The neutral Se$_\text{Pd}$ defect (site 1 of 2) in PdSeS (P2$_{1}$/c, #14) (relative to the pure elements, supercell of 24 atoms) was studied in rVV10, where its E$_{f}$ equals 1.51 eV.
Within LDA, the Ge$_\text{Ga}$ defect (site 1 of 2) in Ga$_{2}$InP$_{3}$ (P3m1, #156) (1 out of 8) (remark: doubtful: it includes the strain energy of another functional's geometry) is found to have an energy of substitution of 1.36 eV.
TaMoSe$_{4}$ (Cm, #8) was studied in r²SCAN (remark: doubtful: it includes the strain energy of another functional's geometry), where its enthalpy of formation equals -0.82 eV per atom.
the marcasite iron ditelluride(001) surface (Pnnm, #58) (9.6 Å thin film) was studied in RPBE (remark: doubtful), where its electron work function equals 4.63 eV.
Within PBE, the neutral P$_\text{i}$ defect in Ga$_{2}$AlP$_{2}$Sb (Imm2, #44) (in-plane biaxial strain of -2.25%, (001)-oriented ({001} in the tetragonal setting), supercell size 30 atoms, elemental reference states) (remark: doubtful: it includes the strain energy of another functional's geometry) is found to have an E$_{f}$ of 2.67 eV.
Within PBE+D3(BJ), a sheet of MoSTe (R3m) (5 layers) is found to have a mean nearest-neighbor separation of 2.516 Å, a geometric thickness (center to center of the outermost atoms) of 28.77 Å and a mean interlayer spacing ⟨d⟩ of 6.345 Å.
Experiment gives InI (Cmcm) a volume of 37.20 Å³/atom (diffraction). Within PBEsol, InI (Cmcm) is found to have a cell volume per atom of 34.4 A^3/atom.
Within HSEsol, Si$_{3}$C$_{5}$ (P3m1, #156) is found to have a calculated energy gap of 2.06 eV.
The Al$_\text{In}$ defect (site 3 of 4) in In$_{2}$SeS (P3m1, #156) (1 out of 16) was studied in PBE+D3(BJ), where its unit-cell parameter a equals 3.938 Å, its c lattice constant equals 16.33 Å, its average bond length at the dopant site (4 nearest neighbors) equals 2.506 Å and its relative variation of the volume per atom equals -1.112 %.
Within PBEsol, the (10-10) surface of Ti2NbAl3 (P-3m1) (11.7 Å film) is found to have a calculated energy gap of 0.00 eV.
LaYAl2O6 (R32) was studied in LDA, where its CBM effective mass equals 1.29 m_e.
Within PBE, the (11-20) surface of CdZnSSe (P3m1) (4.1 Å film) is found to have an E$_{vac}$ − E$_{VBM}$ of 6.12 eV.
ZnCd2F2Br4 (I4/mmm) was studied in HSE06, where its calculated energy gap equals 3.22 eV.
Within PBE, the neutral V$_\text{Hf}$ defect (next to 1 S and 5 Se) in a sheet of HfSSe (relative to the pure elements, supercell of 27 atoms) is found to have an E$_{f}$ of 6.11 eV.
Within PBEsol, the orthorhombic yttrium orthoaluminate(100) surface (10.7 Å thin film) is found to have an E$_{vac}$ − E$_{VBM}$ of 6.34 eV.
Ta$_{2}$VC$_{3}$ (I4/mmm, #139) was studied in r²SCAN, where its density of states within about 0.4 eV of the Fermi energy equals 0.400 states/eV per atom.
In the lab, undoped Si3N4 (P31c) shows an optical gap of 5.6 eV (powder, diffuse reflectance edge). Within HSE06@PBE, the neutral Si$_\text{i}$ defect in alpha-silicon nitride (P31c, #159) (28-site supercell) is found to have a calculated largest spacing between adjacent energy levels near the Fermi level of 2.161 eV and a calculated energy gap between occupied and unoccupied states of 1.728 eV.
Experiment gives WO3 (P21/c) a band gap of 2.8 eV (n-type). tetragonal tungsten(VI) oxide (P4/nmm, #129) was studied in HSE06, where its calculated largest spacing between adjacent energy levels near the Fermi level equals 1.693 eV and its calculated energy gap between occupied and unoccupied states equals 1.693 eV.
the rock salt aluminum arsenide(110) surface (Fm-3m, #225) (13.0 Å thin film) was studied in PBEsol, where its electron work function equals 4.74 eV.
Experiment gives CuAsS (Pnma) a volume of 19.35 Å³/atom (298 K, diffraction). lautite (CuAsS) (Pnma) was studied in PBE, where its cell volume per atom equals 20.0 A^3/atom.
The (001) surface of α-cristobalite GeO2 (P41212) (5.5 Å film) was studied in PBE, where its electron affinity equals 6.11 eV.
NbMo$_{3}$S$_{4}$Se$_{4}$ (Pm, #6) was studied in optB88-vdW, where its density of states within about 0.4 eV of the Fermi energy equals 0.316 states/eV per atom.
Within HSE03, the CdBiS$_{2}$Br(110) surface (C2/m, #12) (7.8 Å thin film) is found to have an E$_{vac}$ − E$_{VBM}$ of 6.73 eV.
Within PBE+D3(BJ), a nanosheet of HfSTe (P3m1, #156) (1 ML) is found to have a mean nearest-neighbor separation of 2.651 Å, a geometric thickness (center to center of the outermost atoms) of 3.219 Å and a unit-cell parameter a of 3.755 Å.
Experiment gives HfTiO4 (orthorhombic, Pbcn) an optical gap of 3.42 eV (nanostructure, nanocrystalline sputtered film, allowed indirect transition, optical transmission). Within PBEsol, the hafnium titanate(100) surface (C2/m, #12) (5.0 Å thin film) is found to have a calculated energy gap of 2.73 eV.
the β-tin(101) surface (I4$_{1}$/amd, #141) (11.3 Å thin film) was studied in PBE, where its density of states within about 0.2 eV of the Fermi energy equals 0.467 states/eV per atom.
the titanium orthosilicate(001) surface (P2/c, #13) (6.7 Å thin film) was studied in PBE, where its electron affinity equals 4.30 eV.
Within PBEsol, the Mg$_{3}$ZnO$_{4}$(110) surface (P4/mmm, #123) (10.6 Å thin film) is found to have a mean nearest-neighbor separation of 2.098 Å, a film thickness measured between the outermost atomic centers of 8.617 Å and a minimum interatomic distance of 2.077 Å.
Within r2SCAN+rVV10, a nanosheet of 1T-hafnium diselenide (P-3m1, #164) (4-layer slab) is found to have an E$_{vac}$ − E$_{VBM}$ of 5.89 eV.
the HfTiNbN$_{3}$(010) surface (Imm2, #44) (4.4 Å thin film) was studied in PBEsol, where its electron work function equals 2.84 eV.
WGeSi (I4mm, #107) was studied in r²SCAN, where its density of states within about 0.4 eV of the Fermi energy equals 0.156 states/eV per atom.
Within r²SCAN, the neutral V$_\text{Ag}$ defect in NaAgSe (P4/nmm, #129) (24-site supercell) is found to have an average outward displacement of the defect's nearest neighbors of 0.027 Å and a greatest distance moved by any host atom of 0.273 Å.